According to rev-vdW-DF2, 3C-silicon carbide has an electron effective mass m* of 0.30 m_e. Experimentally, it has an electron mass of 0.31 m_e (zincblende).
At the SevenNet-0 (machine-learned potential) level, Co4Fe5Pt (space group #123) (remark: doubtful: it relaxed to a cell whose proportions differ from the given one's by over 8%) shows a lowest optical phonon frequency at Γ (imaginary shown as negative) of 46.26 1/cm.
According to PET-MAD-S 1.6 (machine-learned potential), rock-salt HfN (space group Fm-3m) has a mean atomic volume of 11.6 Å3/atom. As measured, HfN (Fm-3m) has a volume of 11.53 Å³/atom (diffraction).
At the DFT (PBEsol) level, HgMnSeTe (space group #156) shows a max. atomic spin moment ms of 4.178 μ_B.
According to MACE-MPA-0 (machine-learned potential), C2SiW (space group #122) (+2% equibiaxial strain in (001)) has a strain-induced change in total energy of 6.514 meV/atom and an average in-plane stress (σxx + σyy)/2 (tensile > 0) of 4.457 GPa.
According to DFT (LDA), CdI2-type hafnium disulphide has a lowest optical phonon frequency at Γ (imaginary shown as negative) of 155.8 1/cm.
According to DFT (r2SCAN), Co3GeSi2Ti3 (space group #174) has a theoretical bandgap energy of 0.00 eV.
At the DFT (PBE) level, CdInAlO4 (space group Imma) shows an a-axis length of 6.081 Å, a lattice parameter b of 6.423 Å, a c-axis length of 8.963 Å, a ρ of 6.038 g cm⁻³, an avg. NN distance rNN of 2.024 Å and a minimum distance from O to its nearest neighbors of 1.938 Å.
At the DFT (PBEsol) level, AsO8PSc2 (space group #119) (+0.75% equibiaxial strain in (001)) shows a mean atomic volume of 11.2 Å3/atom.
According to DFT (PBEsol), ZrIr2 (space group Fd-3m) has a DOS near EF (about ±0.2 eV) of 0.933 states/eV per atom.
According to RPBE, ordered Si0.5Sn0.5 (space group #51) (-0.75% equibiaxial strain in (001)) (remark: doubtful) has a DOS near EF (about ±0.2 eV) of 0.068 states/eV per atom.
At the revPBE level, Al2NiRu (space group #123) (-1.5% [100] uniaxial strain) shows a DOS near EF (about ±0.2 eV) of 0.349 states/eV per atom and a mean magnitude of the group velocity on the Fermi surface of 5.317 10⁵ m/s.
According to rVV10, B3N4Sc (space group #44) has a ρ of 2.851 g cm⁻³, an avg. NN distance rNN of 1.521 Å, an a-axis length of 2.657 Å, a lattice parameter b of 11.16 Å, a c-axis length of 5.242 Å and an average distance from the Sc site to its 3 nearest neighbors of 1.883 Å.
At the PET-OMat-S (machine-learned potential) level, Co8NbTiW2 (space group #156) (remark: without LO-TO splitting) shows an ω_max(Γ) of 379 1/cm.
According to mBJ, AgBiLi6O6 (space group #166) has an electron effective mass m* of 0.55 m_e.
According to DFT (PBE), ordered Zr0.5Hf0.5Ge (space group #71) has a mean atomic volume of 19.2 Å3/atom.